Computed values

| crystal | space group | system | functional | calculated electronic band gap [eV] | observed |
|---|---|---|---|---|---|
| SnSSe | No. 109 | [110] axis strained by +1.5%, remaining dimensions unchanged | r²SCAN | 0.98 | SnSSe (alloy, P-3m1): band gap 1.59 eV (nanostructure, diffuse reflectance) |
| Be3Zn3S5Se | P3m1 | +1% biaxial strain in the (0001) plane | MGGAC | 3.17 | - |
| LaScP | No. 139 | - | HSE06 | 0.00 | - |
| Au3Pd | P63/mmc | - | HSE06 | 0.00 | - |
| NbCrC2 | P4/mmm | - | PBEsol | 0.00 | - |
| BaSrCuGa | No. 160 | - | vdW-DF3-opt1 | 0.00 | - |
| KAgTe | No. 187 | - | ωB97X | 5.23 | - |
| Na2ThP2 | P-3m1 | - | mTASK | 2.48 | - |
| SnSi2Ge3 | Cm | - | r²SCAN | 0.38 | - |
| α-Zn2V2O7 | - | shear strain of +1.5% between the [010] and [100] directions | vdW-DF3-opt1 | 2.46 | - |
| ScCu2In3 | P6/mmm | - | HSE06 | 0.00 | - |
| Sc3In3Al2N8 | No. 10 | [010] axis strained by -3%, remaining dimensions unchanged | CAM-B3LYP | 6.13 | - |
| GaAl3BAs5 | No. 160 | -1.5% (0001) biaxial strain | r²SCAN | 0.64 | - |
| In3Ga2P2Sb3 | No. 5 | - | evGW@r2SCAN | 0.88 | - |
| BaNiF6 | No. 166 | ε_[1-100] = +1%, uniaxial | vdW-DF3-opt2 | 1.30 | - |
| RbSnInBr2Cl4 | No. 5 | - | HSE06 | 3.46 | - |